Y4AlN3 (space group P63/mmc) was studied in r2SCAN meta-GGA, where its G-modulus equals 83 GPa and its Young modulus equals 202 GPa. BaZrO3(100)/cubic SrZrO3(100) was studied in r2SCAN+rVV10, where its interface separation energy equals 2.76 J m⁻², its closest atomic contact across the interface equals 2.06 angstrom and its interface dipole potential step ΔV equals 0.891 eV. Fm-3m PbTe(110) on I-42d ZnSnP2(110) was studied in r2SCAN+rVV10, where its interface separation energy equals 0.672 J m⁻², its closest atomic contact across the interface equals 2.51 angstrom and its interface dipole potential step ΔV equals -0.807 eV. Ba2HfS4(001)/MgSe(100) was studied in r2SCAN+rVV10, where its interface separation energy equals 0.445 J m⁻², its closest atomic contact across the interface equals 2.67 angstrom and its interface dipole potential step ΔV equals -0.977 eV. the PdTe(10-10)/Ca2SiO4(100) contact was studied in r2SCAN+rVV10 with HSE06 band edges (remark: this method failed a lab check: a barrier's change between two metals on one substrate), where its barrier height ΦBn equals 3.91 eV and its barrier height ΦBp equals 2.02 eV. Ti3Al(10-10)/cubic GeTe(100), coincidence cell 2 was studied in r2SCAN+rVV10, where its closest atomic contact across the interface equals 2.52 angstrom and its interface dipole potential step ΔV equals -0.440 eV. Within r2SCAN+rVV10, AlF3(10-14)/BeS(110) is found to have an interface separation energy of 1.08 J m⁻², a closest atomic contact across the interface of 1.57 angstrom and an interface dipole potential step ΔV of 1.95 eV. a vertical InSe/MoSe2 heterostructure of monolayers was studied in HSE06 with r2SCAN's spin-orbit shift, where its calculated energy gap of the bottom layer equals 1.79 eV and its calculated energy gap of the top layer equals 2.39 eV. Co(0001) on In2O3(01−12) (corundum structure) was studied in r2SCAN+rVV10, where its interface spacing equals 1.43 angstrom. the junction between Si and Si1−xGex (x = 0.28125) on a (001) Ge substrate was studied in HSE06 + spin-orbit coupling, where its conduction band offset ΔEc (positive if lower in the first layer) equals 0.227 eV, its valence band offset ΔEv (positive if lower in the second layer) equals -0.140 eV, its calculated energy gap of the first layer equals 0.469 eV and its calculated energy gap of the second layer equals 0.556 eV. Within HSE06 + spin-orbit coupling, the junction between InP and In0.8125Ga0.1875As0.25P0.75 on a (001) InP substrate is found to have a conduction band offset ΔEc (positive if lower in the first layer) of -0.0825 eV, a valence band offset ΔEv (positive if lower in the second layer) of -0.153 eV, a calculated energy gap of the first layer of 1.38 eV and a calculated energy gap of the second layer of 1.15 eV. Within r2SCAN meta-GGA, B2 GaRh is found to have a ΔHf of -0.7 eV/atom. Experiment gives it a formation enthalpy of -146 kJ/mol (give or take 0.024, by direct synthesis calorimetry). Within r2SCAN meta-GGA, a (111) slab of cubic TaBaO3 (space group Pm-3m) is found to have a γ_surf of 1.5 J m⁻². Re(0001)/CaF2(111) was studied in r2SCAN+rVV10, where its interface spacing equals 2.46 angstrom. Within r2SCAN+rVV10, Nb(100)/Hf2S(10-12) is found to have an interface separation energy of 4.21 J m⁻², a closest atomic contact across the interface of 2.71 angstrom and a ΔΦ (film relative to the substrate) of -0.363 eV. the Zn2V2O7(021)/InGaSb2(100) [zincblende (110)] heterointerface was studied in r2SCAN+rVV10 with HSE06 band edges, where its valence band offset ΔEv (positive if lower in the substrate) equals -3.41 eV and its conduction band offset ΔEc (positive if lower in the substrate) equals -0.0685 eV. Fddd TiGe2(010) on I4/mmm WSi2(110) was studied in r2SCAN+rVV10, where its interface separation energy equals 2.73 J m⁻², its closest atomic contact across the interface equals 2.48 angstrom and its ΔΦ (film relative to the substrate) equals 0.289 eV. Pd3B(110)/Ru(10-11), coincidence cell 3 was studied in r2SCAN+rVV10, where its interface separation energy equals 4.38 J m⁻², its closest atomic contact across the interface equals 2.16 angstrom and its ΔΦ (film relative to the substrate) equals -0.137 eV. Within r2SCAN+rVV10 with HSE06 band edges, P63/mmc C(0001) on I-42d ZnSiAs2(110) (remark: this method failed a lab check: a barrier's change between two metals on one substrate) is found to have a barrier height ΦBn of 1.01 eV and a barrier height ΦBp of 0.685 eV. TiN(100)/Al5C3N(0001) was studied in r2SCAN+rVV10 (remark: this method failed a lab check: work of separation), where its interface separation energy equals 1.33 J m⁻². Within r2SCAN+rVV10, SrMnO3(100)/triclinic HfZrO4(001) [baddeleyite (001)] is found to have an interface separation energy of 2.54 J m⁻², a closest atomic contact across the interface of 1.86 angstrom and an interface dipole potential step ΔV of 1.29 eV. SrCuAs(0001)/hexagonal MoTe2(0001), coincidence cell 2 was studied in r2SCAN+rVV10, where its interface separation energy equals 0.760 J m⁻², its closest atomic contact across the interface equals 3.20 angstrom and its interface dipole potential step ΔV equals -1.89 eV. Within r2SCAN+rVV10, ZrIr3(100)/Cu2ZnSiTe4(001) is found to have a closest atomic contact across the interface of 2.57 angstrom and an interface dipole potential step ΔV of 0.300 eV. Within r2SCAN+rVV10, Co2FeAl(100)/BiCuS2(001) (remark: this method failed a lab check: work of separation) is found to have an interface separation energy of 2.30 J m⁻².